{"compound": "Föppl-structure LiO", "system": "+1.6% biaxial strain in the (0001) plane", "experiment": "unstrained LiO (P63/mmc): highest zone-centre phonon = 790 cm⁻¹ (powder, Raman)", "method": "GGA-PBEsol", "remark": "without LO-TO splitting", "highest-frequency Γ mode without LO–TO splitting [cm^-1]": 827}
{"compound": "RhCu₂Ga", "space_group": "P4/mmm", "method": "HSE", "remark": "doubtful: differences from other cells or methods may come from unequal k-meshes, smearings or other settings; without LO-TO splitting", "highest-frequency Γ mode without LO–TO splitting [cm^-1]": 238}
{"compound": "GeTeH₂", "space_group": "Cm", "method": "r²SCAN+rVV10", "cell volume per atom [Å³ per atom]": 25}
{"compound": "InAl4P4Sb", "space_group": "R3m", "system": "-3% uniaxial strain along [11-20]", "method": "GGA-PBEsol", "cell volume per atom [Å³ per atom]": 23}
{"compound": "Ti₄Ag", "space_group": "I4/mmm", "method": "r²SCAN", "formation energy [eV/atom]": 0.0}
{"compound": "Sr₆Cu₂AuBi₃", "space_group": "Immm", "method": "HSE", "cell volume per atom [Å³ per atom]": 32}
{"compound": "CrAu₅", "space_group": "Cmmm", "system": "on the lattice of WAu5", "method": "r²SCAN", "wavenumber of the lowest-lying optical phonon at the Brillouin zone centre (negative if imaginary) [cm^-1]": 53.96}
{"compound": "Fe₄AsP₃Te₄", "space_group": "P1", "method": "DFT-LDA", "calculated band gap [eV]": 0.7}
{"compound": "ZrS2", "space_group": "R-3m", "system": "at 1.5 GPa", "experiment": "ZrS2 (P-3m1) at ambient pressure: highest zone-centre phonon = 335 cm⁻¹ (Raman at room temperature)", "method": "r²SCAN+D3(BJ)", "remark": "without LO-TO splitting", "highest-frequency Γ mode without LO–TO splitting [cm^-1]": 334}
{"compound": "FrLuSe₂", "space_group": "R3̄m", "system": "+1.6% biaxial strain in the (10-10) plane", "method": "GGA-PBEsol", "εs": 15}
{"compound": "Ir2Pt", "space_group": "Immm", "method": "GGA-PBEsol", "cell volume per atom [Å³ per atom]": 14}
{"compound": "AlNbO4", "space_group": "Pnc2", "system": "+0.8% uniaxial strain along [100]", "method": "SevenNet-0 (machine-learned potential)", "remark": "without LO-TO splitting", "highest-frequency Γ mode without LO–TO splitting [cm^-1]": 826}
{"compound": "BaCdBiH", "space_group": "P3m1", "method": "MACE-MPA-0 (machine-learned potential)", "cell volume per atom [Å³ per atom]": 28}
{"compound": "Ag₂CuGeS₄", "space_group": "I4̄", "method": "r²SCAN", "ρ_calc [g/cm3]": 4.803, "average distance from each atom to its closest neighbor [Å]": 2.315, "a [Å]": 5.635, "c [Å]": 10.45, "average distance from the Cu site to its 4 nearest neighbors [Å]": 2.271}
{"compound": "Heusler Co₂MnSb", "space_group": "Fm3̄m", "method": "DFT-LDA", "wavenumber of the lowest-lying optical phonon at the Brillouin zone centre (negative if imaginary) [cm^-1]": 192.9}
{"compound": "Au₃In", "space_group": "Pmmn", "system": "at 9 GPa", "method": "r²SCAN", "remark": "without LO-TO splitting", "highest-frequency Γ mode without LO–TO splitting [cm^-1]": 176}